Calculated properties

Within SevenNet-0 (machine-learned potential), Li3PO4 [#121] (remark: without LO-TO splitting) is found to have a highest Γ-point phonon frequency of 954 cm^-1. Measurements on Li3PO4 (Pnma) find a highest zone-centre phonon of 1153 cm⁻¹ (powder, infrared absorption).

Within v2-sregTM, Rb2ZrCl6 [#148] (+1.2% biaxial strain in the (11-20) plane) is found to have a calculated minimum vertical band gap of 3.684 eV.

Within PET-MAD-S 1.6 (machine-learned potential), ordered Sn0.5Si0.5O2 [#82] (at 10 GPa) is found to have an average volume per atom of 12.1 A^3/atom.

Within HSE, Sc3Pt2Al [#71] (-2% biaxial strain in the (001) plane) (remark: without LO-TO splitting) is found to have a highest Γ-point phonon frequency of 386 cm^-1.

RhPt2Al2 [#164] was studied in SevenNet-l3i5 (machine-learned potential), where its ΔHf equals -0.92 eV atom⁻¹.

Within r²SCAN, ordered Ba0.75Sr0.25Si2 [#155] is found to have a bulk modulus B0 of 58 GPa.

Within r2SCAN+D3(BJ)-ATM, YInSe3 [#62] is found to have a ΔHf of -1.39 eV atom⁻¹.

Within r²SCAN, MoNi5 [Cmmm] (at 4 GPa) is found to have an average volume per atom of 11.0 A^3/atom.

BiNbO4 [#13] (on the lattice of InNbO4) was studied in evGW0@r2SCAN, where its calculated band-gap energy equals 3.28 eV. In experiments on unstrained BiNbO4 (phase not stated), the band gap is 2.6 eV.

GeBi4Te7 [#164] (-3% biaxial strain in the (0001) plane) was studied in GLLB-SC, where its calculated minimum vertical band gap equals 1.290 eV. In experiments on unstrained GeBi4Te7 (P-3m1), the band gap is 0.21 eV (electrical resistivity).

Within SevenNet-l3i5 (machine-learned potential), LiAgO2 [#15] is found to have a frequency of the lowest Γ-point optical mode (negative values denote imaginary frequencies) of 65.88 cm^-1.

LiCl [#216] was studied in HSE06+BSE, where its lowest direct exciton binding energy equals 1.091 eV, its spectral position of the lowest-energy bright exciton equals 6.289 eV and its n(589 nm) with excitonic effects equals 1.759. Experimentally, LiCl (NaCl type, Fm-3m) has a refractive index of 1.662 (at 589 nm, 291 K).